formula	symmetry	system	method	remark	result	expt.
GeSiO$_4$	Pmn2$_1$, no. 31	O-site N (NO) (next to 1 Ge and 2 Si), 12.5% N	MS2	-	total spin magnetic moment of the cell 1 μB; largest single-site spin moment (m$_{max}$) 0.310 μB	-
HfS$_3$	P2$_1$/m, no. 11	-	HSE06@PBE	-	calculated minimum direct band gap 2.055 eV	HfS3 (monoclinic ZrSe3-type, P21/m): smallest direct gap 2.3 eV (nanostructure, UV-vis-NIR absorption)
Ga$_7$AlN$_2$P$_6$	Cm, no. 8	-	PBEsol	-	calculated highest occupied to lowest unoccupied eigenvalue gap 0.000 eV	-
Ni$_3$Ga	-	(111) surface slab, about 8 Å thick, with Ge for the outermost Ga	PBEsol	-	WF 4.87 eV	-
SnBaF₄	No. 129	-	PBE+D3(BJ)	-	cell length a 4.395 Å; cell length c 10.87 Å; mass density 5.249 g cm⁻³; mean distance to the closest neighbouring atom 2.343 Å; mean interlayer d-spacing 10.87 Å	a = 4.344, c = 11.232 Å (tetragonal, powder, precipitated and leached in water, crystallites about 14 by 46 nm, X-ray diffraction), density 5.15 g/cm³ (tetragonal, X-ray density)
HfTiO4	Pmma	(100) surface, 7.8 Å film	HSE06	-	calculated minimum direct band gap 4.370 eV	-
InAlPSb(11$\bar{2}$0) surface	R3m, no. 160	6.3 Å film	PBEsol	-	EA 4.79 eV	-
GeSi$_2$N$_4$	Cc, no. 9	neutral vacancy on the N sublattice (VN) (site 2 of 4), 28-atom cell	PBEsol	-	mean radial displacement of the defect's first coordination shell (positive outward) -0.077 Å; largest displacement of a host atom 0.345 Å	-
Ta$_3$TiC$_4$	Pm$\bar{3}$m, no. 221	-	PBE	-	cell length a 4.447 Å	-
WReS$_2$TeSe	Pm, no. 6	-	r2SCAN+rVV10	doubtful: it includes the strain energy of another functional's geometry	formation energy per atom -0.40 eV/atom	-
GaP	R-3m	(0001) surface, 6.4 Å film	PBE	-	mean distance to the closest neighbouring atom 2.277 Å; film thickness (nucleus to nucleus) 6.094 Å; separation of the closest pair of atoms 2.277 Å	-
hcp Ag(10$\bar{1}$0) surface	P6$_3$/mmc, no. 194	12.3 Å film	revPBE	doubtful: it includes the strain energy of another functional's geometry	specific surface energy 0.62 J/m²	Ag (Fm-3m): mean surface energy 1.14 J/m² (crystal-vapour)
Mg$_2$Cu$_3$Zn	R$\bar{3}$m, no. 166	Zn-site In (InZn), 1 in 4	PET-OMat-S (machine-learned potential)	-	ΔE$_{sub}$ 0.44 eV	-
SnS(010) surface	Pnma, no. 62	8.1 Å film	SevenNet-0 (machine-learned potential)	-	specific surface energy 0.24 J/m²	-
CuZr2	I4/mmm	Au substituting for Cu, 1 in 9	LDA	doubtful: it includes the strain energy of another functional's geometry	ΔE$_{sub}$ -0.82 eV	-
rhombohedral LaGaO$_3$	-	-	SevenNet-l3i5 (machine-learned potential)	-	frequency of the highest optical mode at Γ in the computed cell 653.1 cm^-1	-